DFT results

| Compound | Space group | Case | Functional | Remark | Result | measured |
|---|---|---|---|---|---|---|
| GeSi2 | I41/amd | neutral Si-on-Ge antisite, 30-atom cell | HSE06 | - | computed widest band gap in the vicinity of the Fermi level 1.058 eV; computed ε(lowest unoccupied) − ε(highest occupied) 1.058 eV | - |
| Pb4SnSe5 | C2/m, #12 | (100) face, 12.4 Å film | PET-MAD-S 1.6 (machine-learned potential) | - | E_surf 0.4 J/m^2 | - |
| Sb4STe5 | Cm, #8 | two-dimensional (2D) nanosheet, 3 layers | PBEsol | doubtful: the gap is so narrow that the bands may be crossed or inverted | computed electronic band gap 0.1 eV | - |
| HfZr2S6 | P-31m, #162 | - | rev-vdW-DF2 | - | B_0 38 GPa | - |
| Mn2Fe5Ni7 | P4/mmm, #123 | Ni-site Co (Co_{Ni}) (site 1 of 4), 14.3% Co | PBEsol+SOC | - | D(E) averaged from about 0.4 eV below to about 0.4 eV above E_F 1.065 states/eV per atom; total magnetization of the cell 17.89 μB; largest local spin magnetic moment μ_spin 2.517 μB; largest magnitude of the atomic orbital moment μ_L 0.054 μB | - |
| BaAl2O4 | P6_322, #182 | O-site Br (Br_{O}) (5-fold site), 12.5% Br | r²SCAN+D3(BJ) | - | computed widest band gap in the vicinity of the Fermi level 2.435 eV; computed ε(lowest unoccupied) − ε(highest occupied) 0.979 eV | BaAl2O4 (P63): optical gap 6.5 eV (roughly, at 10 K, by ultraviolet excitation spectroscopy, on a powder) |
| Y2Ir5P2 | P4/mmm, #123 | neutral P vacancy (V_{P}), 36-atom cell | LDA | - | D(E) averaged from about 0.4 eV below to about 0.4 eV above E_F 0.516 states/eV per atom | - |
| Ta3WTi2C6 | P-1, #2 | neutral W on the Ti site (W_{Ti}), 24-atom cell | r2SCAN | - | mean outward relaxation of the nearest neighbours around the defect 0.001 Å; maximum displacement of a host atom from its unrelaxed position 0.116 Å | - |
| IrF3 | R-3c | (11-20) surface, 12.4 Å film | PBEsol | - | E_surf 1.2 J/m^2 | - |
| Ti10CuSb5 | C2, #5 | neutral Cu on the Ti site (Cu_{Ti}) (6-fold site), 32-atom cell, from the pure elements | HSE06 | doubtful: it includes the strain energy of another functional's geometry | energy of formation 1.4 eV | - |
| Nb4Pt | C2/m, #12 | (100) face, 6.6 Å film | r2SCAN | - | work function 3.5 eV | - |
| CaLaCuGa | F-43m, #216 | - | PBEsol | - | V/N 24 Å³ per atom | - |
| Pd2AuZn6 | P-62m | neutral Pd vacancy, 27-atom cell, from the pure elements | PET-MAD-S 1.6 (machine-learned potential) | - | energy of formation 1.6 eV | - |
| Hf2RuAu6 | C2/m, #12 | (100) face, 12.0 Å film | HSE06 | - | D(E) averaged from about 0.2 eV below to about 0.2 eV above E_F 0.356 states/eV per atom | - |
| Rh3Si | I4/mcm, #140 | (101) face, 6.5 Å film | r2SCAN | - | D(E) averaged from about 0.2 eV below to about 0.2 eV above E_F 0.969 states/eV per atom | - |
| HfZrMo | I4mm, #107 | (100) face, 5.0 Å film | r²SCAN+SOC | - | E_surf 2.0 J/m^2 | - |
| CuInTe2 | Pmn2_1, #31 | (100) face, 4.4 Å film | HISS+SOC | - | ionization potential (IP) 5.5 eV | - |
| KHg4BiAs2 | P4mm, #99 | - | r2SCAN | - | D(E) averaged from about 0.4 eV below to about 0.4 eV above E_F 0.330 states/eV per atom | - |
| Sc4OsCl4 | C2/c, #15 | (110) face, 15.9 Å film | HSE06 | - | ionization potential (IP) 3.7 eV | - |
| Zr4P3S | R-3m | Hf substituting for Zr (next to 6 P), 1 in 16 | HSE06 | doubtful: the cells may differ in a second way, such as a distortion that only some of them made, so their differences needn't come from the stated change | D(E) averaged from about 0.4 eV below to about 0.4 eV above E_F 0.319 states/eV per atom | - |
| Zn6S5Se | C222, #21 | neutral S vacancy (V_{S}) (site 2 of 3), 24-atom cell, from the pure elements | r2SCAN | - | energy of formation 4.1 eV | - |
| Rb2KCoH6 | Fm-3m, #225 | (110) face, 11.7 Å film | r²SCAN+rVV10 | - | computed min. direct gap 1.604 eV | - |
| TaW5Mo6 | Immm, #71 | neutral Mo vacancy (V_{Mo}) (next to 2 Ta and 6 W), 24-atom cell | PBEsol | - | D(E) averaged from about 0.4 eV below to about 0.4 eV above E_F 0.537 states/eV per atom | - |
| SnPt4S10 | P-1, #2 | Pt-site Rh (Rh_{Pt}) (site 2 of 2), 1 in 8 | PBEsol | doubtful: it includes the strain energy of another functional's geometry | substitution energy E_sub 0.2 eV | - |
| Y4SnPTe2 | P2/m, #10 | neutral Te vacancy (V_{Te}) (site 1 of 2), 32-atom cell, from the pure elements | BEEF-vdW | doubtful: it includes the strain energy of another functional's geometry | energy of formation 3.9 eV | - |
| TiHf2TaSe8 | P2/m, #10 | - | HSE06+D3(BJ) | - | computed electronic band gap 0.0 eV | - |
| BaScAs | P4/nmm, #129 | (101) face, 7.9 Å film | optB88-vdW | doubtful: it includes the strain energy of another functional's geometry | E_surf 0.9 J/m^2 | - |
| WMo5Al2 | P-4m2, #115 | - | PBEsol | - | D(E) averaged from about 0.4 eV below to about 0.4 eV above E_F 0.429 states/eV per atom | - |
| B-Ta2O5 | C2/c | - | PBEsol | - | V/N 12 Å³ per atom | Ta2O5 (Pmmm): volume 12.73 Å³/atom (diffraction) |
| HfSb2 | I4/mcm, #140 | (101) face, 11.3 Å film | LDA | doubtful: it includes the strain energy of another functional's geometry | E_surf 1.3 J/m^2 | - |
| Ru5Pt4 | I4/mmm, #139 | (001) face, 3.8 Å film | r2SCAN | - | E_surf 2.6 J/m^2 | - |
| HfTiNi2 | R-3m | (11-20) surface, 6.2 Å film | HSE06 | doubtful: it includes the strain energy of another functional's geometry | E_surf 2.1 J/m^2 | - |